Simulation summary

crystal & symmetry & functional & remark & result & measured \\
\hline
CeN$_2$Pu & R$\bar{3}$m & r²SCAN & - & magnetic moment per atom 0.00 μB/atom & - \\
As$_3$GeZr$_2$ & P$\bar{4}$m2 & r²SCAN & - & computed band-gap energy 0.00 eV & - \\
La2ScAu3Ge4 & P-4m2 & r²SCAN & - & DOS at the Fermi level 0.23 per eV per atom & - \\
RuO2 & P21/c & r²SCAN & - & bulk-to-shear modulus ratio 1.99; longitudinal speed of sound 7.66 km/s; sound velocity v$_T$ (shear mode) 4.20 km/s; v$_m$ 4.68 km/s; Debye temp. 643 K; κ$_L$,min 1.9 W/m-K & RuO2 (P42/mnm): Debye temperature 587 K (single crystal, calorimetric, T^3 term of specific heat) \\
Ba$_2$O$_6$PtZr & Fm$\bar{3}$m & r²SCAN & - & computed smallest valence-to-conduction band separation at the same k-point 2.01 eV; bandgap calculated with spin–orbit coupling (SOC) 1.89 eV & - \\
MnRhZn$_2$ & Fm$\bar{3}$m & r²SCAN & - & cell volume per atom 13.6 Å3/atom & - \\
CuMnIn4Se8 & R3m & r2SCAN+rVV10 & - & Cu atomic magnetic moment μ(Cu) -0.12 μ_B; Mn atomic magnetic moment μ(Mn) 4.08 μ_B & - \\
SrPd2Al3 & Cmcm & r²SCAN & - & stiffness matrix element C$_{11}$ 106 GPa; stiffness matrix element C$_{12}$ 76.2 GPa; stiffness matrix element C$_{13}$ 43.9 GPa; stiffness matrix element C$_{22}$ 153 GPa; stiffness matrix element C$_{23}$ 63.5 GPa; stiffness matrix element C$_{33}$ 195 GPa & - \\
BaCuSi$_2$Zn & I$\bar{4}$m2 & r²SCAN & - & formation energy -0.31 eV per atom & - \\
Fe$_5$Sn & Cmmm & r²SCAN & - & zz component of the Sn electric-field-gradient tensor in its principal axis system -0.85 ×10²¹ V/m²; η$_Q$(Sn) 0.88 & - \\
Co$_5$HfSc$_4$ & P4/mmm & r²SCAN & - & shear modulus μ 69.9 GPa; Young's modulus 173 GPa; negative ratio of transverse to axial strain 0.24; calculated density 6.97 g/cc; bulk modulus 111 GPa; elastic anisotropy (universal index) 0.03 & - \\
BCo$_2$Nb & P2$_1$/c & r²SCAN & metallic, and in good metals electrons carry most of the heat & bulk-to-shear modulus ratio 1.61; longitudinal speed of sound 7.19 km/s; sound velocity v$_T$ (shear mode) 4.19 km/s; v$_m$ 4.65 km/s; Debye temp. 626 K; κ$_L$,min 1.8 W/m-K & - \\
ordered Ti$_2$Ga$_{2.5}$Al$_{0.5}$ & P4/m & r²SCAN & - & zz component of the Ti electric-field-gradient tensor in its principal axis system 2.62 ×10²¹ V/m²; η$_Q$(Ti) 0.80; magnitude of the Ti quadrupole coupling constant 15.6 MHz; highest NQR transition frequency for Ti 3.12 MHz; zz component of the Al electric-field-gradient tensor in its principal axis system -2.33 ×10²¹ V/m²; η$_Q$(Al) 0.00 & - \\
Eu$_3$S$_6$U & R$\bar{3}$ & r2SCAN+rVV10 & - & magnetisation μ$_{0M}$ 0.89 T; electron spin polarisation at ε$_F$ 100 % & - \\
IrNi$_6$Pt & P4/mmm & r²SCAN & - & Ir atomic magnetic moment μ(Ir) 0.81 μ_B; Pt atomic magnetic moment μ(Pt) 0.31 μ_B & - \\
Ac$_2$AgCsF$_8$ & P2/m & r²SCAN & - & nearest-neighbour Ag–F distance 2.28 Å; nearest-neighbour Ac–F distance 2.46 Å; nearest-neighbour Cs–F distance 2.91 Å & - \\
In$_2$Mg & Cmcm & r²SCAN & - & nearest-neighbour Mg–In distance 3.12 Å & - \\
C14H10N2O2 & P-1 & r2SCAN+rVV10 & - & computed band-gap energy 3.19 eV & - \\
AlIrLaO$_6$ & P$\bar{3}$1c & r²SCAN & - & bulk-to-shear modulus ratio 2.66; longitudinal speed of sound 5.92 km/s; sound velocity v$_T$ (shear mode) 2.96 km/s; v$_m$ 3.32 km/s; Debye temp. 422 K; κ$_L$,min 1.2 W/m-K & - \\
Sr2BN2I & P21/m & r²SCAN & - & formation energy -1.49 eV per atom & - \\
tin(II) chloride phosphate & Ama2 & r²SCAN & - & zz component of the Sn electric-field-gradient tensor in its principal axis system -17.9 ×10²¹ V/m²; η$_Q$(Sn) 0.18; zz component of the P electric-field-gradient tensor in its principal axis system 1.11 ×10²¹ V/m²; η$_Q$(P) 0.13; zz component of the Cl electric-field-gradient tensor in its principal axis system 2.49 ×10²¹ V/m²; η$_Q$(Cl) 0.82 & - \\
Al$_3$CuPd$_2$Sc$_3$ & P$\bar{6}$2m & r²SCAN & - & per-atom electron population of the occupied Sc(3d) states 1.8; occupied Sc 3d band centre relative to E$_F$ -2.07 eV; per-atom electron population of the occupied Pd(4d) states 9.3; occupied Pd 4d band centre relative to E$_F$ -3.77 eV; per-atom electron population of the occupied Cu(3d) states 9.7; occupied Cu 3d band centre relative to E$_F$ -3.80 eV & - \\
tetragonal Cs$_2$USBr$_5$ & #107 & r2SCAN+U & - & E$_{hull}$ 65 meV atom⁻¹; calculated density 4.57 g/cc & - \\
LiLuS$_3$Sr & C2/m & HSE06 & - & computed band-gap energy 2.65 eV & - \\